According to PBEsol+SOC, AuEuGe (space group P-6m2) has a net magnetic moment μ of 2.3 μB/atom.
According to r²SCAN+D3(BJ), ClSeV (space group P21/m) (remark: doubtful: it relaxed to a cell whose proportions differ from the given one's by over 8%) has a net magnetic moment μ of 0.7 μB/atom.
According to rev-vdW-DF2, CoFeNi4 (space group Pmm2) has a net magnetic moment μ of 1.1 μB/atom.
At the DFT-PBEsol level, Co2VZn (space group Fm-3m) shows a net magnetic moment μ of 0.2 μB/atom.
According to DFT-HSE06, CrFePt2 (space group I-4m2) has a net magnetic moment μ of 0.0 μB/atom.
At the DFT-HSE06 level, CN5Nb4Ti2 (space group P3m1) shows a net magnetic moment μ of 0.1 μB/atom.
At the DFT-r2SCAN level, Cd2ClI5Mn (space group Cm) (+3% strain along the [100] axis, no transverse cell relaxation) shows a net magnetic moment μ of 0.6 μB/atom.
At the AM05 level, Co4Ni2Al3In3 (space group I4/mmm) shows a net magnetic moment μ of 0.1 μB/atom.
At the DFT-HSE06 level, Al3CoIr2 (space group P4/mmm) shows a net magnetic moment μ of 0.1 μB/atom.
At the v2-sregTM level, MnGa2Se4 (space group I-4) shows a net magnetic moment μ of 0.7 μB/atom.
According to AM05, stannite Cu2MnS4Sn (space group I-42m) has a net magnetic moment μ of 0.6 μB/atom. Experiment gives it a saturation moment per atom of 0.5875 μB (in a saturating field, 1.4 K, vibrating-sample magnetometry).
According to DFT-PBEsol, F3Ni (space group Pm-3m) (same cell size and shape as TiF3) (remark: doubtful) has a net magnetic moment μ of 0.4 μB/atom.
According to SCAN, B2Co3Fe (space group Fmm2) has a net magnetic moment μ of 1.1 μB/atom.
According to r²SCAN+SOC, FeSi (space group P63/mmc) has a net magnetic moment μ of 1.0 μB/atom. Measurements on FeSi (phase not stated) find a saturation moment per atom of 0.1 μB (5 K, disordered alloy, per Fe atom, magnetisation measurements).
According to DFT-PBEsol, MnSe4Zn3 (space group P-43m) has a net magnetic moment μ of 0.6 μB/atom.
According to DFT-r2SCAN, CInLaTi2 (space group P4/mmm) (same cell size and shape as LaTi2AlC) has a net magnetic moment μ of 0.3 μB/atom.